DFT results

ordered InSe0.5S0.5 (#187)
functional: LDA
calculated smallest direct gap: 0.333 eV

CsLaAsCl (#160)
functional: PET-OMAD-S (machine-learned potential)
elastic constant C44: 12.47 GPa

NiFe (P4mm)
functional: PBEsol
net moment: 1.59 μB/atom
experimental value: Fe0.5Ni0.5 (alloy, Fm-3m): saturation moment per atom 1.65 μB (magnetisation)

ordered Sn0.5Si4.5C (#8), -3% uniaxial strain along [010], other dimensions held
functional: LDA
remark: doubtful
energy relative to the unstrained cell: 9.051 meV/atom

Eu2Sr3Sn2As6 (Pbam)
functional: PBE+U
lattice constant a: 12.59 Å
lattice constant b: 14.11 Å
lattice constant c: 4.308 Å

Mg2BiSb3O12 (Cmm2)
functional: MACE-MPA-0 (machine-learned potential)
bulk modulus: 148 GPa

BiAsSeTe2, 2D form, on the lattice of BiSbSeTe2
functional: PBEsol
mean distance to the nearest neighbour: 2.847 Å
height between the outermost atoms: 6.828 Å
mean distance from the As site to its 6 nearest neighbours: 2.878 Å

ordered W0.25Mo0.75O3 (#6)
functional: rev-vdW-DF2
calculated smallest direct gap: 2.243 eV

CuZn3O4 (#12)
functional: LDA
remark: without LO-TO splitting
top optical phonon: 541 cm-1

MoAs (#109)
functional: PBEsol
lattice constant a: 3.326 Å
lattice constant c: 11.50 Å
density: 8.918 g/cm³
mean distance to the nearest neighbour: 2.535 Å
shortest distance from Mo to its first shell of neighbours: 2.535 Å
longest distance from Mo to its first shell of neighbours: 2.548 Å

Pb2SSe, sheet
functional: PBE
calculated smallest direct gap: 1.437 eV

AlPO4 (#82), +2% biaxial strain in the (001) plane
functional: r2SCAN
lowest optical phonon at the zone centre (negative if imaginary): 113.0 cm⁻¹
mean electronic relative permittivity: 2.061
long-wavelength refractive index (mean over directions): 1.436
birefringence (extraordinary less ordinary index): -0.002
experimental value: unstrained AlPO4 (P3221): electronic permittivity 2.35 (along c, optical value quoted from Weber's handbook); unstrained AlPO4 (berlinite): refractive index 1.529 (at 589 nm, single tabulated index)

PbSnSeTe (#160)
functional: r2SCAN
remark: doubtful: it includes the strain energy of another functional's geometry
energy of formation: -0.45 eV/atom

β-GaS, -2.25% biaxial strain in the (0001) plane
functional: MACE-MPA-0+D3(BJ) (machine-learned potential)
energy relative to the unstrained cell: 11.07 meV/atom
mean in-plane stress, positive in tension: -3.809 GPa

YFe4Ni3O12 (#204)
functional: r2SCAN
net moment: 1.02 μB/atom

NbZrO4 (#123), +1.2% uniaxial strain along [110]
functional: MACE-MPA-0 (machine-learned potential)
volume: 11.1 Å³/atom